Computed values

InAl₃As₃Sb [R3m] | evGW0@PBEsol | calculated widest gap near the Fermi level: 1.148 eV | calculated gap between filled and empty levels: 1.148 eV
K₂NaSbO₄ [I4̄] | r2SCAN | calculated widest gap near the Fermi level: 3.391 eV | calculated gap between filled and empty levels: 3.391 eV
titania-II [Pbcn] | GAM | calculated widest gap near the Fermi level: 2.563 eV | calculated gap between filled and empty levels: 2.563 eV; vs experiment: TiO2 (Pbcn): band gap = 3.18 eV (powder, nanostructure, valence-loss EELS and UV-VIS diffuse reflectance)
indium(III) antimonide-I | r2SCAN0 | calculated widest gap near the Fermi level: 1.190 eV | calculated gap between filled and empty levels: 1.190 eV; vs experiment: band gap = 0.17 eV (ZnS type, 298 K)
ZnInGaSe₃Te [P1] | GW (G0W0 from r2SCAN) | calculated widest gap near the Fermi level: 2.048 eV | calculated gap between filled and empty levels: 2.048 eV
monoclinic Ga2S3 [Cc], Na substituting for Ga (site 1 of 2), 25% Na | SCAN0 | calculated widest gap near the Fermi level: 4.222 eV | calculated gap between filled and empty levels: 4.222 eV; vs experiment: undoped Ga2S3 (α, monoclinic, Cc): optical gap = 3.44 eV
MgAl2O4 [Cmcm], C substituting for O (next to 3 Al), 2.5% C | HSE06 | calculated widest gap near the Fermi level: 2.527 eV | calculated gap between filled and empty levels: 2.527 eV | net spin moment of the cell: 2 μB | largest spin moment on one atom: 1.066 μB
Ba₃SrNb₂O₉ [P3̄m1], tin replacing niobium (Sn_Nb), 1 out of 4 | HSE06 | calculated widest gap near the Fermi level: 3.425 eV | calculated gap between filled and empty levels: 0.000 eV | net spin moment of the cell: 1 μB | largest spin moment on one atom: 0.310 μB
MgHfTi₂O₇ [C2], neutral lithium interstitial (Liᵢ), 33-atom simulation cell | DD-r2SCANH | calculated widest gap near the Fermi level: 3.880 eV | calculated gap between filled and empty levels: 2.137 eV | net spin moment of the cell: 1 μB | largest spin moment on one atom: 0.449 μB
CsCaSbCl6 [P312], Pb substituting for Sb, 25% Pb | HSE06 | calculated widest gap near the Fermi level: 3.581 eV | calculated gap between filled and empty levels: 0.888 eV | net spin moment of the cell: 1 μB | largest spin moment on one atom: 0.222 μB
Rb₄CdP₂ [R3̄m] | DD-RSH-CAM | calculated widest gap near the Fermi level: 1.751 eV | calculated gap between filled and empty levels: 1.751 eV
MgLa₂SiO₆ [R3̄], gallium replacing magnesium (Ga_Mg), 1 out of 7 | HSE06 | calculated widest gap near the Fermi level: 5.115 eV | calculated gap between filled and empty levels: 0.000 eV